crystal  symmetry  case  functional  mean atomic volume [Å³ per atom]  lab value
Ti2CrIr2CuGa2  Fmm2  -  MACE-MPA-0 (machine-learned potential)  14  -
Ti3C2Si  P6_3/mmc, no. 194  at 6 gigapascals  PET-OMat-S (machine-learned potential)  12  Ti3C2Si (P63/mmc) at ambient pressure: volume = 11.89 Å³/atom (diffraction)
Sr2ZrTiN4  P4mm  -  DFT (r2SCAN)  16  -
Ti3Si5C8  P3m1, no. 156  -  DFT (r2SCAN)  11  -
TiSiGe  Amm2, no. 38  biaxially strained by -1.5% in the (010) plane  DFT (r2SCAN)  15  -
Ti2Fe3Al  P4/mmm, no. 123  +2% [001] uniaxial strain  DFT (PBEsol)  12  -
MgNbCu2  Fm-3m, no. 225  -  DFT-LDA  14  -
AlB2-type TaB2  -  -  PET-OMat-S (machine-learned potential)  9  volume = 8.81 Å³/atom (diffraction)
chalcopyrite MgSiN2  I-42d  +1.2% biaxial strain in the (001) plane  DFT (PBEsol)  11  -
Sb4SSe5  C2/m, no. 12  -  DFT (PBEsol)  27  -
Na2GaI3  C2/m, no. 12  Immm ordering  MACE-MPA-0 (machine-learned potential)  36  -
Ag  -  biaxially strained by +0.75% in the (110) plane  DFT (r2SCAN)  17  unstrained Ag (Fm-3m): volume = 17.05 Å³/atom (293 K, diffraction)
Pb3Si  Pmma  -  MACE-MPA-0 (machine-learned potential)  36  -
ZrRuCoGe  F-43m, no. 216  -  DFT (PBEsol)  14  -
C2H18CdN2O12S2  P-1, no. 2  biaxially strained by +1.6% in the (001) plane  HSE06+D3  9  unstrained C2H18CdN2O12S2 (P-1): volume = 9.09 Å³/atom (293 K, diffraction)
C7H5BrO2  P2_1, no. 4  -  PET-MAD-S 1.6+D3(BJ) (machine-learned potential)  11  -
Sr2CuPd3P4  P-4m2, no. 115  biaxially strained by +1.5% in the (001) plane  DFT (PBEsol)  18  -
Sr2ZnPBi  Cmc2_1, no. 36  at 2 gigapascals  DFT (PBEsol)  27  -
BaSrAgBi  F-43m, no. 216  -  DFT (r2SCAN)  35  -
BaC2  C2/c  -  hybrid DFT (HSE06)  23  -
Ba2Y2O5  P4/mmm, no. 123  -  hybrid DFT (HSE06)  18  -
Hf5Mn4Ru  P4/mmm  -  MACE-MPA-0 (machine-learned potential)  16  -
IrGa4Al  I4/mcm  -  hybrid DFT (HSE06)  17  -
Co3CuPtNi3  Fmmm  -  MACE-MPA-0 (machine-learned potential)  12  -